DFT results

NbZnIn2 (P4/mmm); DFT-HSE06; formation energy per atom 0.03 eV per atom
ordered W0.25Mo0.75Ru (P-6m2); DFT-HSE06; formation energy per atom 0.11 eV per atom
ScRu2RhB2 (Cmmm); PET-OMat-S (machine-learned potential); formation energy per atom -0.52 eV per atom
NbVN (P31m); MACE-MPA-0 (machine-learned potential); formation energy per atom -0.86 eV per atom
GaNbF6 (Fm-3m); N12; formation energy per atom -2.86 eV per atom
lanthanum chromium oxide (LaCrO3) (R-3c); SCAN+rVV10 (remark: not the ground state); formation energy per atom -3.32 eV per atom; vs experimental value: LaCrO3 (Pnma): formation enthalpy = -1536 kJ/mol (298.15 K, from solid-state cell emf measured at 875-1175 K)
RbI2 (I4/mmm); DFT-r2SCAN; formation energy per atom -1.32 eV per atom
chalcopyrite AIS; PET-MAD-S 1.6 (machine-learned potential); formation energy per atom -0.59 eV per atom
ZnSe (P63/mmc); DFT-r2SCAN; formation energy per atom -0.51 eV per atom; vs experimental value: ZnSe (F-43m): formation enthalpy = -0.8825 eV/atom
CdPt5As (P4/mmm); optB86b-vdW; formation energy per atom -0.22 eV per atom
ordered Zn2Se0.5S0.5Po (I-4); DFT-r2SCAN; formation energy per atom -0.57 eV per atom
TiRuAl (Cmcm); MACE-MPA-0 (machine-learned potential); formation energy per atom -0.57 eV per atom
ordered ZnS0.25Te0.75 (R3m); DFT-PBEsol; formation energy per atom -0.45 eV per atom
AgSnSb2 (Cmmm); DFT-PBEsol; formation energy per atom 0.07 eV per atom
LaAg4Zn (Cmmm); MACE-MPA-0 (machine-learned potential); formation energy per atom -0.23 eV per atom
MgLaNS (R3m); PET-MAD-S 1.6 (machine-learned potential); formation energy per atom -1.64 eV per atom